When AgAlSSe [R3m, No. 160] ((0001) plane strained biaxially by +3%, remaining dimensions unchanged) is calculated with HSEsol, the calculated Eg^dir is 0.200 eV. When MnCrGa2 [Fm-3m, No. 225] is calculated with LDA, the D(E) averaged from about 0.2 eV below to about 0.2 eV above EF is 0.737 states/eV per atom, the mean carrier speed at the Fermi energy is 3.199 10⁵ m/s, the DOS spin polarization near EF is -53.37 % and the largest local spin magnetic moment μ_spin is 2.000 μ_B. When ScGa2AlO6 [Cm, No. 8] is calculated with HSE06, the calculated VBM–CBM gap is 4.42 eV. When ZnS [P3m1] is calculated with PET-OMat-S (machine-learned potential), the average volume per atom is 20.2 Å3/atom. When ZnS (P63mc) is measured, the volume is 19.81 Å³/atom (diffraction). We ran MACE-MPA-0 (machine-learned potential) on PdAg5Sn2 [Pmm2, No. 25] and found that its bulk elastic modulus is 72 GPa. We ran SevenNet-0 (machine-learned potential) on LuYAl2O6 [P-3m1, No. 164] and found that its lowest zone-center optical phonon frequency (negative if imaginary) is 93.33 cm-1. We ran SevenNet-0 (machine-learned potential) on AgIn2 [I4/mmm, No. 139] and found that its formation energy from the elements is -0.02 eV per atom. We ran HSE06 on RbAlPBr [Cc, No. 9] (biaxially strained by +1.5% in the (100) plane) and found that its calculated Eg^dir is 2.850 eV. We ran PBEsol on 8H-SiC (biaxially strained by +1.5% in the (10-10) plane) and found that its c is 20.45 Å, its theoretical density is 3.137 g/cm³, its mean nearest-neighbour distance is 1.892 Å, its minimum distance from Si to its nearest neighbors is 1.891 Å, its first-shell Si bond distance (max.) is 1.918 Å and its strain along the (10-10) plane normal is -0.501 %. As measured, unstrained SiC (6H, P63mc) has a density of 3.211 g/cm³ (293 K). As measured, unstrained SiC (8H, P63mc) has a = 3.079, c = 20.147 Å. When MgLu2C2 [P-3m1, No. 164] is calculated with PET-OMAD-S (machine-learned potential), the average volume per atom is 14.7 Å3/atom. When Cu2PtNi [P3m1, No. 156] is calculated with PW91, the D(E) averaged from about 0.2 eV below to about 0.2 eV above EF is 0.977 states/eV per atom, the mean carrier speed at the Fermi energy is 3.239 10⁵ m/s, the DOS spin polarization near EF is -53.21 % and the largest local spin magnetic moment μ_spin is 0.508 μ_B. When bct Sn [I4/mmm, No. 139] is calculated with LDA, the bulk elastic modulus is 55 GPa. In experiments on it, the bulk modulus is 56.65 GPa (body-centered tetragonal, high-pressure phase, extrapolated to zero pressure, diamond anvil XRD). When CaLu2CrO6 [R-3, No. 148] is calculated with revPBE, the formation energy from the elements is -2.77 eV per atom. When GeHgTe2 [R-3m, No. 166] is calculated with PBE, the bulk elastic modulus is 48 GPa. When VSiC2 [P3m1, No. 156] ((0001) plane strained biaxially by +1.6%, remaining dimensions unchanged) is calculated with PBEsol, the mean nearest-neighbour distance is 1.916 Å, the minimum distance from V to its nearest neighbors is 1.932 Å and the first-shell V bond distance (max.) is 2.017 Å. When ZrSi5N8 [R-3m] is calculated with PBE, the calculated Eg^dir is 1.574 eV. We ran PBE on La3Fe13B2 [P6/mmm] and found that its formation energy from the elements is -0.05 eV per atom. We ran PBEsol on rhombohedral V2O3 (+3% shear deformation between [11-20] and [1-100]) and found that its largest local spin magnetic moment μ_spin is 1.016 μ_B, its strain energy per atom is 2.680 meV atom⁻¹ and its shear stress component is 3.012 GPa. In experiments on unstrained V2O3 (R-3c), the ordered moment is 1.2 μB (for V). When Co3NiGe4 [R3, No. 146] (biaxially strained by +1.6% in the (0001) plane) is calculated with PBE (remark: doubtful: the k-mesh, or the interpolation on it, may be too coarse), the D(E) averaged from about 0.2 eV below to about 0.2 eV above EF is 0.442 states/eV per atom. We ran PBEsol on TiWSi4 [F222, No. 22] and found that its D(E) averaged from about 0.2 eV below to about 0.2 eV above EF is 0.332 states/eV per atom. We ran r2SCAN on InGaO3 [Cm, No. 8] and found that its electron band mass is 0.21 m_0. When CuFeSe2 [P3m1, No. 156] (biaxially strained by +1.5% in the (0001) plane) is calculated with PBE, the D(E) averaged from about 0.2 eV below to about 0.2 eV above EF is 1.070 states/eV per atom, the mean carrier speed at the Fermi energy is 1.813 10⁵ m/s, the DOS spin polarization near EF is -39.13 %, the largest local spin magnetic moment μ_spin is 3.235 μ_B, the strain energy per atom is 2.347 meV atom⁻¹ and the mean in-plane stress σ∥ (positive = tensile) is 1.111 GPa. We ran PBEsol on Ga4In2N3Sb3 [Cm] and found that its average volume per atom is 19.7 Å3/atom. We ran PBEsol on Co2Ge [Pnma, No. 62] (-2.25% strain applied along the [100] axis) and found that its D(E) averaged from about 0.4 eV below to about 0.4 eV above EF is 1.052 states/eV per atom, its DOS spin polarization near EF is -34.11 % and its largest local spin magnetic moment μ_spin is 0.823 μ_B. We ran r2SCAN on Zr3Mo2VN6 [P3m1, No. 156] and found that its net spin moment is 0.11 μB per atom. We ran WC on yavapaiite-type BaMoP2O8 and found that its net spin moment is 0.17 μB per atom. We ran r2SCAN+rVV10 on MgGe3Zn2O6 [P3m1, No. 156] and found that its average volume per atom is 14.7 Å3/atom. When Li2NbBiO6 [R3] (+2% uniaxial strain along [0001]) is calculated with LAK, the directional harmonic mean hole mass ⟨1/mh*⟩⁻¹ is 1.898 m_0. We ran PBE on CoPdNi [P3m1, No. 156] (biaxially strained by -3% in the (11-20) plane) and found that its average volume per atom is 12.2 Å3/atom. We ran PBEsol on cubic LaAlO3 (+3% strain applied along the [111] axis) (remark: without LO-TO splitting) and found that its highest-frequency Γ mode without LO–TO splitting is 671 cm-1. When TiNiSi4 [P2/c] is calculated with PBEsol, the minimum distance from Ti to its nearest neighbors is 2.569 Å and the first-shell Ti bond distance (max.) is 2.678 Å. When a sheet of TlBr is calculated with SCAN, the calculated VBM–CBM gap is 3.39 eV.